{"compound": "Ta5Si3 (tantalum silicide)", "space_group": "Fmmm, orthorhombic", "system": "In-on-Si substitution (In_Si) (10-fold site), 1-in-12 replacement", "method": "HSE06", "substitution energy [eV]": 2.0}
{"compound": "Nb2AlC MAX phase", "system": "Au-on-Al substitution (Au_Al), 1-in-8 replacement", "method": "rev-vdW-DF2", "remark": "doubtful: it includes the strain energy of another functional's geometry", "substitution energy [eV]": 0.6}
{"compound": "Bi2Se3O10", "space_group": "C2/c, monoclinic", "system": "Sb-on-Se substitution (Sb_Se) (3-fold site), 1-in-6 replacement", "method": "AM05", "net spin moment of the cell [μB]": 1, "largest spin moment on one atom [μB]": 0.271}
{"compound": "Mg2STe", "space_group": "I-42d, tetragonal", "method": "HSE06", "energy of formation [eV per atom]": -1.3}
{"compound": "In2TeS4", "space_group": "I4/m, tetragonal", "system": "neutral missing Te atom (v_Te), 28-atom host supercell", "method": "r2SCAN", "mean outward shift of the defect site's first shell of neighbours [Å]": 0.079, "largest shift of a host atom [Å]": 0.158}
{"compound": "HfSn3S4Se4", "space_group": "P3m1, trigonal", "system": "neutral missing S atom (v_S) (site 1 of 4), 36-atom host supercell", "method": "HSE06+D3(BJ)", "calculated gap between filled and empty levels [eV]": 0.000}
{"compound": "L10 NiPt", "space_group": "P4/mmm", "system": "As substituting for Ni, 25% As", "method": "PBEsol", "lattice constant a [Å]": 2.720, "lattice constant c [Å]": 3.622, "mean distance from the doped site to its 12 nearest neighbours [Å]": 2.668, "change in volume per atom [%]": 4.331}
{"compound": "Sc3SnO (scandium tin oxide)", "space_group": "P4/mbm, tetragonal", "system": "(100)-oriented surface, film 6.2 angstroms in thickness", "method": "optB88-vdW", "density of states within about 0.2 eV of the Fermi level [states/eV per atom]": 0.983}
{"compound": "Mn6FeGaN2 (manganese iron gallium nitride)", "space_group": "Fm-3m, cubic", "system": "neutral Ga-on-Fe antisite defect (Ga_Fe), 40-atom host supercell", "method": "PBEsol", "remark": "doubtful", "density of states within about 0.4 eV of the Fermi level [states/eV per atom]": 0.882, "spin polarisation near the Fermi level [%]": -10.65, "net spin moment of the cell [μB]": 6.082, "largest spin moment on one atom [μB]": 2.575}
{"compound": "AgCuIn2Te3S", "space_group": "Cm, monoclinic", "method": "PET-MAD-S 1.6 (machine-learned potential)", "volume [Å³ per atom]": 29}
{"compound": "(311)-oriented fluorite-type NiSi2 surface", "system": "film 14.6 angstroms in thickness", "method": "HSE06", "work function [eV]": 5.0, "experiment": "NiSi2 (Fm-3m): work function 5.03 eV"}
{"compound": "Y3Cu2Ga7", "space_group": "C2/m", "system": "Zn substituting for Ga (7-fold site), 1 in 21", "method": "MACE-MPA-0 (machine-learned potential)", "substitution energy [eV]": 0.1}
{"compound": "YbVO4", "space_group": "I41/amd", "system": "(100) surface, 7.0 Å film", "method": "r2SCAN", "net moment [μB per atom]": 0.2}
{"compound": "intermetallic VRh6Ga", "space_group": "P4/mmm, tetragonal", "system": "neutral missing Rh atom (Va_Rh) (next to 8 Rh and 4 V), 32-atom supercell, referenced to the pure elements", "method": "PBEsol", "defect formation energy [eV]": 2.5}
{"compound": "La7Bi3N2 (lanthanum bismuth nitride)", "space_group": "I4/mmm, tetragonal", "system": "neutral missing La atom (v_La) (site 3 of 3), 24-atom host supercell", "method": "WC", "density of states within about 0.4 eV of the Fermi level [states/eV per atom]": 0.705}
{"compound": "rhombohedral perovskite KNbO3", "system": "Br-on-O substitution (Br_O), 1-in-21 replacement", "method": "r2SCAN", "lattice constant a [Å]": 5.887, "lattice constant c [Å]": 7.088, "mean distance from the doped site to its 2 nearest neighbours [Å]": 2.636, "change in volume per atom [%]": 5.040}
{"compound": "AgBSe2", "space_group": "I-42d", "system": "(110) surface, 6.0 Å film", "method": "HSE06", "mean distance to the nearest neighbour [Å]": 2.146, "distance between the film's outermost nuclei [Å]": 5.113, "shortest distance between two atoms [Å]": 1.908}
{"compound": "GaAl5As5Sb", "space_group": "Pm, monoclinic", "system": "Sn-on-As substitution (Sn_As) (site 5 of 5), 1-in-20 replacement", "method": "HSE06", "calculated widest gap near the Fermi level [eV]": 1.444, "calculated gap between filled and empty levels [eV]": 0.000}
{"compound": "intermetallic RuAl6", "space_group": "Cmcm, orthorhombic", "system": "Mg-on-Ru substitution (Mg_Ru), 1-in-4 replacement", "method": "r2SCAN+rVV10", "density of states within about 0.4 eV of the Fermi level [states/eV per atom]": 0.355}
{"compound": "In3SbS6", "space_group": "P21/m", "system": "Hf substituting for Sb, 1 in 4", "method": "PBEsol", "substitution energy [eV]": -2.8}
{"compound": "intermetallic LaNiCu2", "space_group": "R3m, rhombohedral", "method": "r2SCAN", "lattice constant a [Å]": 4.150, "lattice constant c [Å]": 14.43, "density [g/cm³]": 7.516, "mean distance to the nearest neighbour [Å]": 2.533, "shortest distance between two atoms [Å]": 2.422}
{"compound": "intermetallic PtNi2", "system": "(001) surface slab, ≈11 Å thick, Ni → Cu substitution at the outermost Ni sites", "method": "HSE12s", "remark": "doubtful: the cells may be in different spin or electronic states, so their differences needn't come from the stated change", "net moment [μB per atom]": 0.5}
{"compound": "CaMgIn", "space_group": "P4/nmm", "system": "(100) surface, 8.9 Å film", "method": "HSE06", "work function [eV]": 3.2}
{"compound": "intermetallic Fe3Co3Pt2Ni2", "space_group": "P4mm, tetragonal", "system": "neutral missing Fe atom (v_Fe) (site 2 of 3), 40-atom host supercell", "method": "r2SCAN", "density of states within about 0.4 eV of the Fermi level [states/eV per atom]": 0.613, "spin polarisation near the Fermi level [%]": -57.28, "net spin moment of the cell [μB]": 63.27, "largest spin moment on one atom [μB]": 3.111}
{"compound": "HfTi3VN5 (hafnium titanium vanadium nitride)", "space_group": "Cm, monoclinic", "system": "neutral H interstitial (H_i), 30-atom supercell, referenced to the pure elements", "method": "r2SCAN", "defect formation energy [eV]": 2.1}
{"compound": "TaMoS3Se", "space_group": "R3m, rhombohedral", "system": "As-on-Se substitution (As_Se), 1-in-4 replacement", "method": "HSE06+D3(BJ)", "remark": "doubtful: it includes the strain energy of another functional's geometry", "substitution energy [eV]": 1.7}
{"compound": "intermetallic BaSr2Zn4", "space_group": "Immm, orthorhombic", "method": "HSE06", "density of states within about 0.2 eV of the Fermi level [states/eV per atom]": 0.733}
{"compound": "V6WGe (vanadium tungsten germanide)", "space_group": "Amm2, orthorhombic", "system": "neutral Ge-on-vanadium antisite defect (Ge_V) (site 3 of 4), 32-atom supercell, referenced to the pure elements", "method": "SCAN", "remark": "doubtful: it includes the strain energy of another functional's geometry", "defect formation energy [eV]": 0.2}
{"compound": "(001)-oriented intermetallic Sr2Au surface", "space_group": "Pnnm, orthorhombic", "system": "film 4.5 angstroms in thickness", "method": "optB88-vdW", "work function [eV]": 3.0}
{"compound": "intermetallic TaVPd2", "space_group": "P4mm, tetragonal", "method": "r2SCAN", "volume [Å³ per atom]": 15}
{"compound": "SiC", "space_group": "P4_2/mnm, tetragonal", "method": "HSE06", "calculated band gap [eV]": 3.0, "experiment": "SiC (6H, P63mc): band gap 3.0 eV (UV-Vis-NIR transmission)"}
{"compound": "intermetallic W2Mo", "space_group": "I4/mmm, tetragonal", "method": "HSE03", "density of states within about 0.2 eV of the Fermi level [states/eV per atom]": 0.402, "mean Fermi velocity [10⁵ m/s]": 8.035}